CuMnP2Sr (space group P3m1) / DFT (r2SCAN) / volume 19.7 Å³ per atom
MgO4VZn (space group P4122) / r2SCAN+U / volume 10.4 Å³ per atom
stibivanite (O5Sb2V) (space group C2/c) / r2SCAN+U / volume 15.7 Å³ per atom; vs expt.: volume = 14.76 Å³/atom (diffraction)
AgCs2H3 (space group P21/c) / DFT (r2SCAN) / volume 26.9 Å³ per atom
AsNiRu (space group P4/nmm) / DFT (r2SCAN) / volume 13.1 Å³ per atom
InMg2SbTe2 (space group P3m1) / DFT (r2SCAN) / volume 34.5 Å³ per atom
CrLiS2 (space group P-3m1) / DFT (r2SCAN) / volume 15.7 Å³ per atom; vs expt.: volume = 15.57 Å³/atom (diffraction)
AgLi2Sb (space group Fm-3m) / r2SCAN+rVV10 / volume 17.3 Å³ per atom; vs expt.: AgLi2Sb (F-43m): volume = 17.83 Å³/atom (diffraction)
BeH4O4Sr (space group C2) / r2SCAN+rVV10 / volume 8.7 Å³ per atom; vs expt.: BeH4O4Sr (I41/acd): volume = 9.79 Å³/atom (293 K, diffraction)
CCdN2 (space group R-3m) / r2SCAN+rVV10 / volume 13.0 Å³ per atom; vs expt.: volume = 13.10 Å³/atom (diffraction)
EuPt4Cu (space group P-6m2) / DFT (r2SCAN) / volume 17.9 Å³ per atom
BrCl5Rb3Sb (space group P1) / r2SCAN+rVV10 / volume 34.5 Å³ per atom